{"compound": "barium calcium gold arsenide BaCaAu₂As₂", "space_group": "C2/m", "method": "DFT-PBEsol", "mean atomic volume [Å^3/atom]": 23.9}
{"compound": "titanium zinc cobalt nitride Ti₄ZnCoN₂", "space_group": "Amm2", "system": "(010) plane strained biaxially by -1.2%", "method": "DFT-PBEsol", "mean atomic volume [Å^3/atom]": 11.5}
{"compound": "Fe2P2O7", "space_group": "C2/m", "measured": "Fe2P2O7 (P21/c): volume = 10.37 Å³/atom (296 K, diffraction)", "method": "DFT (r2SCAN)", "mean atomic volume [Å^3/atom]": 11.0}
{"compound": "CH₄", "space_group": "I4̄3m", "system": "2 GPa", "method": "PET-OMat-S+D3(BJ) (machine-learned potential)", "mean atomic volume [Å^3/atom]": 7.4}